- ScHgCsTeSe₂ (space group Cmcm, no. 63): HSEsol atomic volume 31.5 Å³ per atom
- SiOS (space group C222₁, no. 20): vdW-DF-cx E_f -1.63 eV atom⁻¹
- GaInCuAgTe₄ (space group I4̄, no. 82): Boltzmann equation in r2SCAN+rVV10 ratio of coherence conductivity κ_c to total lattice thermal conductivity κ_L at 300 K (BTE with the r2SCAN functional) 2.34 %, ratio of κ_L in the most conductive direction to that in the least conductive at 300 K (Boltzmann transport, r²SCAN) 1.09, smallest principal value of the lattice thermal conductivity tensor at 300 K from the Boltzmann transport equation with r²SCAN 3.35 W/m·K, mean relative spectral width of the phonon modes at 300 K from Boltzmann transport theory at the r²SCAN level 1.98 %, orientation-averaged phonon thermal conductivity at 300 K from r²SCAN Boltzmann transport calculations 3.56 W/m·K
- Al₅La₃O₁₂ (space group Ia3̄d, no. 230): DFT (r2SCAN) bulk modulus B_0 172 GPa
- Th₂CuAgN₂S₂ (space group P4̄m2, no. 115): hybrid DFT (HSE06) atomic volume 17.9 Å³ per atom
- Bi₂O₂Te (space group C2/m, no. 12): DFT (r2SCAN) E_f -0.88 eV atom⁻¹
- TiMgK₃Br₉ (space group P6₃, no. 173): DFT (r2SCAN) magnetic moment per atom 0.00 μB per atom
- LaOBr (space group P4/nmm, no. 129): DFT (r2SCAN) atomic volume 21.9 Å³ per atom [observed: volume 21.07 Å³/atom (diffraction)]